Simulation summary

Crystal & Symmetry & Functional & Result & experimental value \\
\hline
PtS & P42/mmc & GW (G0W0 from PBE) & calculated min. direct gap 1.240 eV & optical gap 0.8 eV (300 K, direct) \\
Cr3Si-type Mo$_{3}$Al & - & DFT-r2SCAN & mean atomic volume 15.1 Å^3/atom & - \\
rubidium & Im$\bar{3}$m, no. 229 & DFT-r2SCAN & DOS within ~0.4 eV of E$_{F}$ 0.838 states/eV per atom & - \\
B2 cesium iodide & - & HSE06@PBE & calculated min. direct gap 4.781 eV & band gap 6.2 eV \\